1. trigonal FeCoPd (P3m1): SevenNet-0 (machine-learned potential) (remark: doubtful: it relaxed to a cell whose proportions differ from the given one's by over 8%; without LO-TO splitting) highest zone-center phonon 357 cm-1
2. Cs2WI6 (Fm-3m): PBE (remark: without LO-TO splitting) highest zone-center phonon 159 cm-1
3. galena (lead sulphide) (Fm-3m): PET-MAD-S 1.6 (machine-learned potential) (remark: without LO-TO splitting) highest zone-center phonon 72 cm-1 [experiment: highest zone-centre phonon = 65.04 cm⁻¹ (300 K, zone-centre TO phonon)]
4. La2CoO4 (I4/mmm): SevenNet-l3i5 (machine-learned potential) (remark: without LO-TO splitting) highest zone-center phonon 577 cm-1
5. Al8C3Sn3 (C2/m): PET-OMat-S (machine-learned potential) (remark: without LO-TO splitting) highest zone-center phonon 719 cm-1
6. rhombohedral ordered GaP0.5As0.5 (R3m), keeping the In2PAs lattice: SevenNet-0+D3(BJ) (machine-learned potential) (remark: without LO-TO splitting) highest zone-center phonon 268 cm-1
7. Sn3Si5 (P-43m), on the lattice of Si5Ge3: r2SCAN (remark: without LO-TO splitting) highest zone-center phonon 548 cm-1
8. orthorhombic ordered Ta0.75Nb0.25Ge (Pmmm): PET-OMat-S (machine-learned potential) (remark: without LO-TO splitting) highest zone-center phonon 253 cm-1
9. cubic PtPdSi (F-43m), uniaxially strained by +3% along [001]: PBE (remark: doubtful: differences from other cells or methods may come from unequal k-meshes, smearings or other settings; without LO-TO splitting) highest zone-center phonon 320 cm-1
10. tetragonal tungstic oxide (P4/nmm), (001) plane strained biaxially by +1.5%, remaining dimensions unchanged: PET-OMat-S (machine-learned potential) (remark: doubtful: the result may have an error that comes from the set-up or the analysis; without LO-TO splitting) highest zone-center phonon 640 cm-1
11. Al2O3 (C2/c): PBEsol (remark: without LO-TO splitting) highest zone-center phonon 871 cm-1 [experiment: Al2O3 (corundum, R-3c): highest zone-centre phonon = 751 cm⁻¹ (ceramic, Raman backscattering)]
12. monoclinic Ta2Nb4S15 (Cm): SevenNet-l3i5 (machine-learned potential) (remark: without LO-TO splitting) highest zone-center phonon 477 cm-1
13. trigonal Y2LuScO6 (P3m1): SevenNet-0 (machine-learned potential) (remark: without LO-TO splitting) highest zone-center phonon 574 cm-1
14. tetragonal AgBS2 (I-42d): PET-OMat-S+D3(BJ) (machine-learned potential) (remark: without LO-TO splitting) highest zone-center phonon 650 cm-1
15. tetragonal GeSi2 (I-4m2), (001) in-plane biaxial strain of -0.5%: GFN1-xTB (tight binding) (remark: without LO-TO splitting) highest zone-center phonon 437 cm-1
16. cubic niobium mononitride (Fm-3m), keeping the HfN lattice: PBEsol (remark: without LO-TO splitting) highest zone-center phonon 308 cm-1
17. Na3As-type Rb3As (P63/mmc), -1% biaxial strain in the (0001) plane: MACE-MPA-0 (machine-learned potential) (remark: without LO-TO splitting) highest zone-center phonon 104 cm-1
18. orthorhombic Cd3AsBi (Cmme): PET-MAD-S 1.6 (machine-learned potential) (remark: without LO-TO splitting) highest zone-center phonon 184 cm-1
19. WMoN2 (P63/mmc), +1.5% biaxial strain in the (0001) plane: r2SCAN (remark: without LO-TO splitting) highest zone-center phonon 556 cm-1
20. monoclinic Ge2Si (C2/m), (001) in-plane biaxial strain of -0.5%: PBEsol (remark: without LO-TO splitting) highest zone-center phonon 467 cm-1
21. MgTiO3 (C2/m), +3% biaxial strain in the (001) plane: MACE-MPA-0+D3(BJ) (machine-learned potential) (remark: without LO-TO splitting) highest zone-center phonon 810 cm-1 [experiment: unstrained MgTiO3 (R-3): highest zone-centre phonon = 714 cm⁻¹ (powder, 293 K, Raman spectroscopy)]
22. tetragonal Sr2TiNbO6 (I4/m): MACE-MPA-0 (machine-learned potential) (remark: without LO-TO splitting) highest zone-center phonon 704 cm-1
23. trigonal HfSi4C5 (P3m1): PET-OMat-S (machine-learned potential) (remark: without LO-TO splitting) highest zone-center phonon 875 cm-1
24. rhombohedral AgAlPt3O8 (R3m): MACE-MPA-0+D3(BJ) (machine-learned potential) (remark: without LO-TO splitting) highest zone-center phonon 629 cm-1